DFT results

Within PBE+D3(BJ), γ-GaSe (R3m) is found to have an a of 3.773 Å, a c of 23.77 Å, a crystallographic density Dx of 5.056 g cm⁻³ and an average nearest-neighbor distance ⟨dNN⟩ of 2.460 Å. Measurements on GaSe (R3m) find a = 3.74, c = 23.86 Å (hexagonal, c = 23.86 polytype). Measurements on GaSe (phase not stated) find a density of 5 g/cm³. hexagonal Cs4PCl (P-6m2, no. 187) was studied in PET-MAD-S 1.6 (machine-learned potential), where its E_form equals -0.90 eV atom⁻¹. Within GGA-PBEsol, a 2D form of AlTaSe2Te2 (uniaxial ε = -3% along the shortest lattice translation) is found to have an a of 3.294 Å, a cell length b of 6.797 Å, an average nearest-neighbor distance ⟨dNN⟩ of 2.603 Å, a separation of the outermost nuclei along the surface normal of 3.449 Å, a smallest first-neighbour distance of tellurium of 2.807 Å and a longest center-to-vertex distance in the Te coordination polyhedron of 2.870 Å. Within LDA, tetragonal Pb2Sn2Se3S (I4/mmm, no. 139) (P = 1.5 GPa) is found to have a V/N of 25.3 Å^3/atom. wurtzite mercury sulfide was studied in revPBE+D3, where its V/N equals 25.6 Å^3/atom. When HgS (F-43m) is measured, the volume is 25.05 Å³/atom (diffraction). rhombohedral HfCrCSi (R3m, no. 160) was studied in GGA-PBEsol, where its density of electronic states g(E) within roughly 0.2 eV on either side of the Fermi level equals 0.603 states/eV per atom and its average Fermi velocity equals 2.346 10⁵ m/s. TaGe (F-43m) was studied in r²SCAN, where its density of electronic states g(E) within roughly 0.2 eV on either side of the Fermi level equals 0.698 states/eV per atom and its average Fermi velocity equals 4.264 10⁵ m/s. trigonal lanthanum lutetium oxide (LaLuO3) (P3m1, no. 156) (under biaxial strain of +2.4% in the (0001) plane, other dimensions fixed) was studied in MACE-MPA-0 (machine-learned potential), where its strain energy equals 15.77 meV per atom and its average in-plane stress (σxx + σyy)/2 (tensile > 0) equals 6.779 GPa. Within MACE-MPA-0 (machine-learned potential), monoclinic ScInGa2N4 (Pm, no. 6) (+4.5% [100] uniaxial strain) is found to have a V/N of 13.7 Å^3/atom. Within GGA-PBE, PbSnO3 (Amm2) (-2% uniaxial strain along [001]) is found to have a V/N of 14.1 Å^3/atom. In the lab, unstrained PbSnO3 (Fd-3m) shows a volume of 15.39 Å³/atom (diffraction). zinc oxide (ZnO) ((11-20) biaxial strain, ε = +3%) was studied in GGA-PBE, where its V/N equals 12.8 Å^3/atom. In experiments on unstrained ZnO (P63mc), the volume is 11.90 Å³/atom (293 K, diffraction). cubic manganese selenide (MnSe) (Fm-3m, no. 225) was studied in HSE06 (remark: not the ground state), where its largest on-site spin moment equals 4.509 Bohr magnetons.